First-principles data

## Al4InLu3O12 (R3, rhombohedral)
DFT-r2SCAN results
density: 7.754 g/cm^3
average nearest-neighbor distance ⟨d_NN⟩: 1.937 angstrom
unit-cell edge length a: 5.204 angstrom
c-axis length: 25.74 angstrom
average distance from Lu to its 6 nearest neighbors: 2.290 angstrom
average distance from In to its 6 nearest neighbors: 2.238 angstrom

## wurtzite AlN (P63mc), neutral N vacancy, under -0.5% of biaxial strain in the (0001) plane, 36-atom cell
DFT-PBEsol results
M_tot per cell: 0.999 μB
maximum local spin moment: 0.070 μB

## B4TaZr (P6/mmm, hexagonal), neutral oxygen interstitial, 24-atom cell, from the pure elements
DFT-PBEsol results
E_form: 1.7 eV

## Ru2GeSi (P21)
rSCAN results
remark: doubtful: it includes the strain energy of another functional's geometry
ΔH_f: -0.4 eV/atom

## (001) MoPt2-type Pt2V surface, 12.6 Å film
r2SCAN+rVV10 results
N(E) within ~0.2 eV of E_F: 1.113 states/eV per atom

## ordered AlP0.8As0.2 (I-4, tetragonal), neutral aluminum self-interstitial, 40-atom cell, from the pure elements
SCAN results
remark: doubtful: it includes the strain energy of another functional's geometry
E_form: 4.4 eV

## ilmenite-type GeMnO3
vdW-DF-cx+U results
maximum local spin moment: 4.640 μB
experimental value: ordered moment = 4.6 μB (for Mn, at 4.2 K, by neutron diffraction, on a powder)

## Al2PAs (R3m), neutral Al-on-As antisite, under +1.2% of biaxial strain in the (0001) plane ({111} on the underlying cubic axes), 28-atom cell
DFT-r2SCAN results
computed max. energy gap near E_F: 0.491 eV
computed occupied-unoccupied gap: 0.338 eV

## BiSbTe3 (R3m, rhombohedral)
r2SCAN+D3(BJ) results
hole effective mass (harmonic mean over directions): 0.125 m_0
experimental value: BiSbTe3 (R-3m): hole mass = 0.14 m_e (single crystal, cyclotron mass, field normal to sample surface, p-type metallic sample, Shubnikov-de Haas oscillations)

## ScInN2 (R-3m)
B3LYP results
computed electronic band gap: 2.5 eV

## Ta2CSe (P-6m2), (11-20) surface, 4.8 Å film
DFT-PBE results
average nearest-neighbor distance ⟨d_NN⟩: 2.253 angstrom
separation of the film's two opposite outermost atomic planes: 4.050 angstrom
separation of the closest pair of atoms: 2.055 angstrom

## (100) matlockite-type BaFI surface (P4/nmm, tetragonal), 11.5 Å film
HSE06@PBE results
computed direct gap E_g,dir: 4.519 eV

## 2H-SiC (P63mc), Ga substituting for Si, 12.5% Ga
DFT (LDA) results
computed max. energy gap near E_F: 2.148 eV
computed occupied-unoccupied gap: 0.000 eV
experimental value: undoped SiC (2H, P63mc): band gap = 3.2 eV

## ordered Mg0.5Cd0.5S0.5Te0.25Se0.25 (Pm, monoclinic)
PW91 results
remark: doubtful: it includes the strain energy of another functional's geometry
mixing energy relative to Cd4S2TeSe and Mg4S2TeSe in the Pm structure: 5.004 meV per atom

## Sc2Si3Y2 (P-6m2, hexagonal), neutral silicon self-interstitial, 28-atom cell
DFT-PBEsol results
N(E) within ~0.4 eV of E_F: 0.610 states/eV per atom

## δ-GaSe
PET-OMat-S+D3(BJ) (machine-learned potential) results
atomic volume: 25 Å^3/atom
experimental value: volume = 24.41 Å³/atom (diffraction)

## CoGe4IrNi6Si4 (Pm, monoclinic)
DFT-r2SCAN results
remark: doubtful: it includes the strain energy of another functional's geometry
ΔH_f: -0.4 eV/atom

## ordered Si0.5Ge0.5 (R-3m, rhombohedral), arsenic substituting for germanium (next to 4 Ge), 1 in 16
PW91 results
computed occupied-unoccupied gap: 0.000 eV

## 2H-MoTe2 (P6_3/mmc, hexagonal), bismuth substituting for tellurium, 1 in 16
rev-vdW-DF2 results
unit-cell edge length a: 3.539 angstrom
c-axis length: 13.90 angstrom
average of the 3 shortest interatomic distances from the doping site: 2.866 angstrom
volume change per atom: -0.864 %

## GePb (F-43m, cubic), neutral vacant lead site, 32-atom cell
DFT-PBE results
mean outward relaxation of the nearest neighbours around the defect: -0.874 angstrom
maximum atomic displacement in the host lattice: 0.874 angstrom

## Al4GaIn2O12Sc (P1, triclinic)
DFT-PBEsol results
mixing energy relative to InGaAl2O6 and InScAl2O6 in the Cm structure: 4.413 meV per atom

## (001) NaTl surface (Fd-3m, cubic), 7.5 Å film
DFT-PBEsol results
work function: 3.1 eV

## ordered ZnSe0.2Te0.8 (R3m, rhombohedral)
DFT-PBEsol results
hole effective mass (harmonic mean over directions): 0.190 m_0
G_H: 24.56 GPa
isotropic Young's modulus in the Voigt–Reuss–Hill (VRH) scheme: 63.77 GPa
single-crystal elastic constant C11: 90.60 GPa
single-crystal elastic constant C12: 35.88 GPa

## Ba2Bi2O2Se3 (C2/m, monoclinic)
DFT-PBE results
remark: doubtful
electron band mass: 0.35 m_0

## ordered HfS0.75Se1.25 (Cm, monoclinic), isolated sheet, 2 layers
PBE+D3(BJ) results
average nearest-neighbor distance ⟨d_NN⟩: 2.584 angstrom
separation of the outermost nuclei along the surface normal: 9.300 angstrom
mean interlayer spacing ⟨d⟩: 6.026 angstrom

## fergusonite LuO4Ta (C2/c, monoclinic), tungsten substituting for tantalum, 1 in 4
vdW-DF-cx results
remark: doubtful: it includes the strain energy of another functional's geometry
substitutional energy: 3.7 eV

## MoS6W2, neutral vacant sulfur site (next to 2 Mo and 1 W) in a sheet, 27-atom cell
revPBE results
IP: 5.5 eV

## (110) C2TaTi surface (P4/mmm, tetragonal), 6.6 Å film
DFT-PBE results
N(E) within ~0.2 eV of E_F: 0.255 states/eV per atom

## Al2CuS4, neutral vacant sulfur site (next to 3 Cu) in a sheet, 28-atom cell
DFT-PBEsol results
remark: doubtful
work function: 6.3 eV

## C3Hf2Zr (C2/m, monoclinic)
DFT (LDA) results
N(E) within ~0.4 eV of E_F: 0.154 states/eV per atom

## HfPtS2Se2 (Pm, monoclinic), neutral platinum on the sulfur site (next to 1 Hf and 2 Pt), 24-atom cell
rev-vdW-DF2 results
mean outward relaxation of the nearest neighbours around the defect: -0.075 angstrom
maximum atomic displacement in the host lattice: 0.230 angstrom

## SrSnS3 (Pnma), (010) surface, 5.8 Å film
HSE06@PBE results
computed direct gap E_g,dir: 2.607 eV